Formula; Symmetry; Functional; Remark; Highest optical phonon frequency at Γ [cm⁻¹]; experimental value
alpha-cristobalite GeO2; -; PET-OMat-S (machine-learned potential); without LO-TO splitting; 890; GeO2 (rutile-type, P42/mnm): highest zone-centre phonon 873 cm⁻¹ (300 K, micro-Raman spectroscopy)
ordered Ga0.5Al0.5N; #156; PET-OMat-S (machine-learned potential); without LO-TO splitting; 686; -